Calculations on PdNi3Si4 (Pm) with GFN1-xTB (tight binding) (remark: doubtful: it relaxed to a cell whose proportions differ from the given one's by over 8%; without LO-TO splitting) yield a highest Γ-point phonon frequency of 320 cm^-1.

With LDA, we obtain for CaTiO$_3$ (calcium titanium oxide) (Pm$\bar{3}$m) (lattice fixed to that of PbTiO$_3$) (remark: without LO-TO splitting) a highest Γ-point phonon frequency of 538 cm^-1.

With r2SCAN, we obtain for Ba3NAs (Pm-3m) (-0.5% uniaxial strain along [111]) (remark: without LO-TO splitting) a highest Γ-point phonon frequency of 118 cm^-1.

Calculations on the Ir-Pt-Al compound IrPtAl$_2$ (P4/mmm) with PBEsol (remark: without LO-TO splitting) yield a highest Γ-point phonon frequency of 399 cm^-1.

Calculations on SrHfSb$_2$Se$_2$ (P4mm) with PET-OMAD-S (machine-learned potential) (remark: without LO-TO splitting) yield a highest Γ-point phonon frequency of 170 cm^-1.

With PBEsol, we obtain for SiGeO$_4$ (Cmmm) (remark: without LO-TO splitting) a highest Γ-point phonon frequency of 856 cm^-1.

With Stillinger-Weber (force field), we obtain for CdHgSTe (P3m1) (biaxially strained by -1.5% in the (0001) plane) (remark: without LO-TO splitting) a highest Γ-point phonon frequency of 336 cm^-1.

With PBEsol, we obtain for hcp Ni (P63/mmc) (remark: without LO-TO splitting) a highest Γ-point phonon frequency of 309 cm^-1.

With PET-OMat-S (machine-learned potential), we obtain for Cs$_3$Mn$_2$CrF$_{12}$ (cesium manganese chromium fluoride) (Amm2) (remark: without LO-TO splitting) a highest Γ-point phonon frequency of 584 cm^-1.

With SevenNet-0 (machine-learned potential), we obtain for Pb2ZrTiO6 (Pmm2) (remark: without LO-TO splitting) a highest Γ-point phonon frequency of 714 cm^-1.

In the lab, GaSb (F-43m) shows a highest zone-centre phonon of 226 cm⁻¹ (by Raman scattering, on a bulk sample). Calculations on zinc-blende GaSb (F$\bar{4}$3m) with revPBE+D3(BJ) (remark: without LO-TO splitting) yield a highest Γ-point phonon frequency of 230 cm^-1.

Calculations on ScTaCd2As2 (F222) with PET-OMAD-S (machine-learned potential) (remark: without LO-TO splitting) yield a highest Γ-point phonon frequency of 296 cm^-1.

In experiments on Sn (alpha-Sn, diamond structure, Fd-3m), the highest zone-centre phonon is 197 cm⁻¹ (film, Raman spectroscopy). Calculations on alpha-Sn with PBEsol (remark: without LO-TO splitting) yield a highest Γ-point phonon frequency of 184 cm^-1.

With MACE-MPA-0 (machine-learned potential), we obtain for Na$_2$Li$_2$OTe (R3m) (remark: without LO-TO splitting) a highest Γ-point phonon frequency of 457 cm^-1.

With PET-OMat-S (machine-learned potential), we obtain for MgPtO2 (R-3m) (remark: without LO-TO splitting) a highest Γ-point phonon frequency of 438 cm^-1.

With RPBE, we obtain for TiSi (titanium silicide) (Cmmm) (biaxially strained by +2.25% in the (001) plane) (remark: without LO-TO splitting) a highest Γ-point phonon frequency of 339 cm^-1.